Calculated properties

Within DFT (PBEsol), Bi_Ti in SrTiO₃ (P4/mmm, No. 123) (1-in-8 doping, with -0.75% equibiaxial strain parallel to (001)) is found to have a lattice constant a of 3.867 Å, a lattice constant c of 3.993 Å, a mean distance from the doped site to its 6 nearest neighbours of 2.072 Å and a change in volume per atom of 2.026 %. Mn_Si in zinc-blende SiGe (1/16 substitution) was studied in DFT (r2SCAN), where its lattice constant a equals 5.557 Å, its mean distance from the doped site to its 4 nearest neighbours equals 2.470 Å and its change in volume per atom equals 0.723 %. diamond cubic Si was studied in DFT (PBEsol), where its lattice constant a equals 5.434 Å, its density equals 2.325 g/cm³, its mean distance to the nearest neighbour equals 2.353 Å and its shortest distance between two atoms other than H equals 2.353 Å. When it is measured, a = 5.43 Å (diamond, 300 K) and the density is 2.33 g/cm³ (diamond type). Mo substituting for Nb in YNbSe4 (P2/m) (1 in 4) was studied in rev-vdW-DF2, where its lattice constant a equals 5.977 Å, its lattice constant b equals 3.704 Å, its lattice constant c equals 6.699 Å, its mean distance from the doped site to its 6 nearest neighbours equals 2.588 Å and its change in volume per atom equals -1.183 %. CuSnF6 (P-1) was studied in DFT (PBEsol), where its lattice constant a equals 5.104 Å, its lattice constant b equals 5.197 Å and its lattice constant c equals 5.410 Å. Within DFT (PBEsol), a (110)-oriented film of IrAl (film thickness ~11 Å) is found to have a lattice constant a of 2.989 Å, a lattice constant b of 4.228 Å, a mean distance to the nearest neighbour of 2.542 Å and a height between the outermost atoms of 8.736 Å. Co_Pd (12-fold site) in Pd₅InAs (P4/mmm, No. 123) (1/20 substitution) was studied in DFT (PBEsol), where its lattice constant a equals 3.980 Å, its lattice constant c equals 6.945 Å, its mean distance from the doped site to its 12 nearest neighbours equals 2.791 Å and its change in volume per atom equals -0.696 %. Within DFT (PBE), AuCd-type MoPt is found to have a lattice constant a of 4.502 Å, a lattice constant b of 2.749 Å, a lattice constant c of 4.968 Å, a density of 15.72 g/cm³, a mean distance to the nearest neighbour of 2.749 Å and a shortest distance between two atoms of 2.749 Å. As measured, MoPt (Pmma) has a = 4.475, b = 2.729, c = 4.914 Å (on the paper's own axes). As measured, MoPt (phase not stated) has a density of 15.7 g/cm³ (approximate).